Calculated properties

| Compound | Space group | System | Functional | Remark | Result | expt. |
|---|---|---|---|---|---|---|
| Zr2C | Fd-3m | on the lattice of Ti2C | DFT-LDA | - | calculated VBM–CBM gap 0.00 eV | - |
| Ni3Sn | I4/mmm | -1% biaxial strain in the (110) plane | PET-MAD-S 1.6 (machine-learned potential) | - | volume per atom 12.4 Å^3/atom | unstrained Ni3Sn (Fm-3m): volume 13.37 Å³/atom (diffraction) |
| ordered Ga0.8Al0.2P0.6Sb0.4 | R3m | - | HSE06 hybrid DFT | - | calculated VBM–CBM gap 0.36 eV | - |
| Hf2Ni | I4/mcm | - | r2SCAN meta-GGA | - | lowest optical-branch frequency at the BZ center (negative for an imaginary mode) 92.41 cm^-1 | - |
| CoIrW2 | Pmmm | - | PET-OMat-S (machine-learned potential) | - | polycrystalline shear modulus in the Voigt-Reuss-Hill approximation 119.3 GPa; E_VRH 314.4 GPa; polycrystalline Poisson's ratio ν (Hill average) 0.318; polycrystalline P-wave velocity 4.979 km s⁻¹; aggregate shear-wave velocity VS 2.575 km s⁻¹; θD^el 353.8 K | - |
| BaN3Tc | Cmcm | - | HISS+SOC | - | calculated VBM–CBM gap 0.00 eV | - |
| BeCd2S2Se | Imm2 | - | vdW-DF2 | - | electron effective mass 0.13 m0 | - |
| ordered KAuSe1.5S0.5 | Amm2 | - | r2SCAN meta-GGA | - | mass density 5.663 g/cm^3; mean distance to the closest neighbouring atom 2.682 angstrom; lattice constant a 3.647 angstrom; lattice parameter b 10.87 angstrom; c-axis lattice parameter 10.97 angstrom; average distance between Se and its 2 nearest neighbours 2.483 angstrom | - |
| Ge2O5Zn | C2/c | - | r2SCAN meta-GGA | doubtful | harmonic mean of the directional hole effective masses 2.419 m0 | - |
| Cd2SSeTeZn | C2 | - | DFT (PBEsol) | - | formation energy -0.53 eV per atom | - |
| ordered Sc0.25Al0.75N | P3m1 | +1% biaxial strain in the (0001) plane | DFT-LDA | - | volume per atom 11.2 Å^3/atom | - |
| FeLa2Ru2Si6Y | C2 | - | DFT-LDA | - | density of states N(E) averaged over approximately EF ± 0.4 eV 0.647 states/eV per atom | - |